With r2SCAN+D4, we obtain for Li substituting for Zn in MgAgZn (P-6m2) (1 in 12) a density of electronic states g(E) within roughly 0.4 eV on either side of the Fermi level of 0.264 states/eV per atom. Calculations on triclinic Fe$_{3}$PtNi$_{4}$ (P$\bar{1}$) with PBEsol yield a lattice constant a of 3.550 Å, a b lattice parameter of 4.386 Å, a c of 6.697 Å, a crystal density of 10.88 g/cm3, an avg. NN distance r$_{NN}$ of 2.470 Å and an average distance from Fe to its 12 nearest neighbors of 2.516 Å. Calculations on monoclinic Tl$_{2}$Te$_{3}$(010) (C2/c) (12.9-Å-thick slab) with SG4 (remark: doubtful: it includes the strain energy of another functional's geometry) yield a surface energy per unit area of 0.22 J/m2. With LC-ωPBE, we obtain for neutral $\mathrm{V_{S}}$ in rhombohedral Zn$_{4}$STe$_{3}$ (R3m) (32-atom simulation cell) a computed largest eigenvalue gap in the neighborhood of the Fermi level of 6.277 eV and a computed energy gap between occupied and unoccupied states of 6.277 eV. Calculations on trigonal TiMoN$_{2}$(10$\bar{1}$0) (P$\bar{3}$m1) (4.9-Å-thick slab) with LDA (remark: doubtful: it includes the strain energy of another functional's geometry) yield a surface energy per unit area of 2.29 J/m2. With r2SCAN, we obtain for monoclinic Ag$_{2}$Cr$_{2}$SiS$_{6}$(010) (C2/m) (5.1-Å-thick slab) (remark: not the ground state) an avg. NN distance r$_{NN}$ of 2.335 Å, a slab thickness between the outermost nuclei of 3.360 Å and a shortest interatomic contact of 2.295 Å. With HSE06, we obtain for Zr substituting for Ca in CaRuNiSi2 (I-4m2) (1 in 5) a density of electronic states g(E) within roughly 0.4 eV on either side of the Fermi level of 0.293 states/eV per atom. With HSE03, we obtain for the (10$\bar{1}$0) face of kotulskite (PdTe) (P6$_{3}$/mmc) (10.8-Å-thick slab) a density of electronic states g(E) within roughly 0.2 eV on either side of the Fermi level of 0.392 states/eV per atom. With r2SCAN, we obtain for $\mathrm{Mo_{Ta}}$ (site 1 of 2) in tetragonal Ta$_{3}$Nb$_{4}$ (I4/mmm) (site fraction 1/15) a substitutional energy of -0.29 eV. Calculations on monoclinic Au$_{3}$In$_{2}$Sn(010) (P2$_{1}$/m) (7.7-Å-thick slab) with rev-vdW-DF2 yield an E$_{vac}$ − E$_{F}$ of 4.19 eV. With optB88-vdW, we obtain for hexagonal Y$_{3}$PtGa$_{3}$Sn$_{2}$(10$\bar{1}$0) (P$\bar{6}$2m) (6.3-Å-thick slab) a computed band gap of 0.00 eV. Calculations on a neutral H interstitial in Ba6GaSb2 (P31m) (27-atom cell, from the pure elements) with PBEsol yield a formation enthalpy of -0.78 eV. Calculations on monoclinic CaAuBiSe$_{3}$(100) (P2$_{1}$/m) (15.1-Å-thick slab) with LDA (remark: doubtful: it includes the strain energy of another functional's geometry) yield a surface energy per unit area of 0.57 J/m2. With MS1, we obtain for neutral $\mathrm{V_{O}}$ (site 1 of 4) in monoclinic La$_{5}$Ir$_{2}$O$_{12}$ (C2/m) (38-atom supercell, referenced to the pure elements) (remark: doubtful: it includes the strain energy of another functional's geometry) a formation enthalpy of 3.31 eV. With BLYP+SOC, we obtain for CsNa2H3 (Immm) a computed minimum direct band gap of 3.598 eV. Calculations on monoclinic UCuO$_{4}$ (P2$_{1}$/c) with LDA (remark: doubtful: it includes the strain energy of another functional's geometry) yield a formation energy of -2.47 eV/atom. With LDA, we obtain for hexagonal TaNb$_{2}$AlB$_{8}$ (P6/mmm) a density of electronic states g(E) within roughly 0.4 eV on either side of the Fermi level of 0.250 states/eV per atom. With MS2, we obtain for Cu2GaAlO4 (P-3m1) a computed largest eigenvalue gap in the neighborhood of the Fermi level of 1.288 eV and a computed energy gap between occupied and unoccupied states of 1.288 eV. Experimentally, CuAl0.5Ga0.5O2 (alloy, R-3m) has a band gap of 2.84 eV (optical absorption). Calculations on tetragonal YPd$_{2}$Si$_{2}$(100) (I4/mmm) (12.3-Å-thick slab) with WC yield a density of electronic states g(E) within roughly 0.2 eV on either side of the Fermi level of 0.624 states/eV per atom. With BEEF-vdW, we obtain for neutral $\mathrm{V_{Sb}}$ (site 1 of 2) in a sheet of Sb$_{3}$Se$_{4}$ (28-atom simulation cell) (remark: doubtful) an E$_{vac}$ − E$_{F}$ of 5.42 eV. Calculations on $\mathrm{Si_{P}}$ in triclinic Ag$_{2}$HPS$_{4}$ (P1) (site fraction 1/4) with HSE06 (remark: doubtful: it includes the strain energy of another functional's geometry) yield a substitutional energy of -0.06 eV. With r2SCAN, we obtain for $\mathrm{Sn_{Ta}}$ in tetragonal Zr$_{2}$TaRh (P4/mmm) (site fraction 1/8) a density of electronic states g(E) within roughly 0.4 eV on either side of the Fermi level of 0.857 states/eV per atom. Calculations on monoclinic BaRh$_{4}$SO$_{7}$ (Cm) (dopant pair: middle) with PBEsol (remark: doubtful: the cells may differ in a second way, such as a distortion that only some of them made, so their differences needn't come from the stated change) yield an energy of the pair relative to the two isolated defects of 0.212 eV. Calculations on $\mathrm{Bi_{Pb}}$ in tetragonal Pb$_{2}$CdS$_{2}$Se (I4/mmm) (site fraction 1/10) with BEEF-vdW yield a density of electronic states g(E) within roughly 0.4 eV on either side of the Fermi level of 0.158 states/eV per atom. With HSE06, we obtain for tetragonal VPt$_{4}$(101) (I4/m) (9.8-Å-thick slab) a computed band gap of 0.00 eV. Calculations on trigonal SrCaAu$_{2}$Zn$_{2}$(11$\bar{2}$0) (P$\bar{3}$m1) (4.5-Å-thick slab) with HSE06 yield an E$_{vac}$ − E$_{F}$ of 3.04 eV. Calculations on triclinic Ag$_{2}$Al$_{2}$S$_{2}$TeSe (P1) with PET-OMat-S (machine-learned potential) yield a VRH shear modulus G of 18.84 GPa, a modulus of elasticity (Hill average) of 50.45 GPa, a highest Gamma-point phonon wavenumber of the calculated cell of 405.7 cm^-1, a formation energy referenced to the Cc phases of AgAlSTe and AgAlSSe of 4.438 meV atom⁻¹, a VRH Poisson's ratio of 0.339 and an aggregate compressional wave velocity V$_{P}$ of 4.131 km s⁻¹. With PBEsol, we obtain for $\mathrm{Na_{Ti}}$ in L12 TiAl$_{3}$ (site fraction 1/8) a density of electronic states g(E) within roughly 0.4 eV on either side of the Fermi level of 0.492 states/eV per atom. Calculations on tetragonal RbCaSb(100) (P4/nmm) (10.7-Å-thick slab) with LDA yield an ionization potential (IP) of 2.94 eV. Calculations on a (10-10) film of Mg6MnGa2 (about 14 Å thick (on the ordered crystal's own axes)) with LDA (remark: not the ground state) yield a density of electronic states g(E) within roughly 0.2 eV on either side of the Fermi level of 0.583 states/eV per atom, a degree of spin polarisation around E$_{F}$ of -35.95 % and a maximum site-projected spin moment of 3.811 Bohr magnetons. Calculations on a neutral Li interstitial in SrCoSeO6 (P312) (27-atom cell) with r2SCAN yield a maximum displacement of a host atom from its unrelaxed position of 0.128 Å. Calculations on monoclinic Fe$_{6}$Ga$_{2}$Al(100) (C2/m) (7.9-Å-thick slab) with HSE06 (remark: doubtful: the cells may differ in a second way, such as a distortion that only some of them made, so their differences needn't come from the stated change) yield a net spin moment of 1.85 Bohr magnetons per atom.